First-principles data

compound	symmetry	case	theory	remark	cell volume per atom [A^3/atom]	expt.
wurtzite cadmium sulfide	-	-	PBE	-	26	volume = 25.12 Å³/atom (diffraction)
AgCuSn	I4/mmm	-2.4% strain applied along the [110] axis	PBE	-	19	-
GeSi2O6	C2	+3.6% (010) biaxial strain	rigid-ion Morse (force field)	-	15	-
RhCo4Ni2	R3m	-	PET-OMat-S (machine-learned potential)	-	11	-
La3YO6	P3m1	-0.5% (0001) biaxial strain	PBE	-	16	-
YInN2	Cm	+1.2% (010) biaxial strain	PBEsol	-	14	-
Zn3InAlO6	R3m	+2% strain applied along the [0001] axis	PET-MAD-S 1.6 (machine-learned potential)	-	12	-
Hf6C5N	P-3m1	-	r²SCAN	doubtful	12	-
ordered Sn0.0625Si0.25Ge0.6875	Pm	-1% (010) biaxial strain	r²SCAN	-	22	-
Zn7S6Se	Imm2	-1% (001) biaxial strain	MACE-MPA-0 (machine-learned potential)	-	21	-
NbRh	Pmma	+2% uniaxial strain along [010]	PBEsol	-	15	unstrained NbRh (Pmma): volume = 15.25 Å³/atom (diffraction)
BaNi2PAs	P4mm	spins alternating (110) planes	PBE	-	19	-